Calculated properties

Crystal; Space group; lab value; Theory; Remark; Calculated band gap [eV]
orthorhombic perovskite SrUO3; -; -; HSE06 hybrid DFT; -; 2.4
cesium silver fluoride (Cs2AgF8); C2/m; -; r2SCAN meta-GGA; -; 0.7
C4H9CuNO3; P2_1/c; -; HSE06 hybrid DFT; -; 4.1
digallium pentatelluride; C2/m; Ga2Te5 (I4/m): smallest direct gap = 1.36 eV (film, optical absorption corrected for scattering); GW (G₀W₀@r²SCAN); -; 0.9
Rb2UI4Cl2; C2/m; -; HSE06 hybrid DFT; -; 2.5
Sr2In; P-62m; -; r2SCAN meta-GGA; -; 0.0
magnesium iron iodide (MgFe2I8); C2/m; -; r²SCAN+U+rVV10; -; 1.3
palladium tin germanide (Pd8SnGe2); Immm; -; HSE06 hybrid DFT; -; 0.0
Tl2MnF6; Fm-3m; -; HSE06 hybrid DFT; -; 3.8
SrCa2MoO6; P21/c; -; HSE06 hybrid DFT; -; 3.7
IrSbBr6; C2; -; r²SCAN+rVV10; -; 1.4
C13H14O5; P21; -; r²SCAN+rVV10; -; 4.1
yttrium protactinium oxide (Y6PaO12); R-3; -; HSE06 hybrid DFT; -; 0.0
pyrochlore gadolinium ruthenate; -; -; HSE06 hybrid DFT; -; 1.6
K3SeF; Pm-3m; -; HSE06 hybrid DFT; -; 3.4
RhF4; Cmmm; -; HSE06 hybrid DFT; -; 2.0
Ba4LaIr3O12; C2/m; -; HSE06 hybrid DFT; -; 1.3
Zr7As2P2; Imm2; -; r2SCAN meta-GGA; -; 0.0
lithium thallium magnesium bromide (Li3Tl3MgBr8); R-3m; -; HSE06 hybrid DFT; -; 2.7
RuRh2Pt intermetallic; C2/m; -; HSE06 hybrid DFT; -; 0.0
Ca3Al2As4; C2/c; -; HSE06 hybrid DFT; -; 1.7
lithium lanthanum antimonide (Li3LaSb2); P-3m1; -; HSE06 hybrid DFT; -; 0.4
cesium potassium bismuth arsenide (Cs4K2BiAs); P-6m2; -; HSE06 hybrid DFT; -; 0.5
OsP3O9; P-1; -; r2SCAN meta-GGA; -; 0.8
Cu2Au6Sn intermetallic; C2/m; -; HSE06 hybrid DFT; -; 0.0
LiAlOS; Pmc2_1; -; HSE06 hybrid DFT; -; 5.1
CsSrBiBr6; P312; -; HSE06 hybrid DFT; -; 4.3
C19H6F6O6; P2_1; -; r²SCAN+rVV10; -; 3.4
La5Ru2Au2; Cmce; -; r2SCAN meta-GGA; -; 0.0
OsGa3 intermetallic; P4_2/mnm; -; HSE06 hybrid DFT; -; 1.1
potassium lithium scandium phosphide (K2LiScP2); Ibam; -; HSE06 hybrid DFT; -; 2.0
DyGa3 intermetallic; R-3m; -; r2SCAN meta-GGA; 4f levels left out; 0.0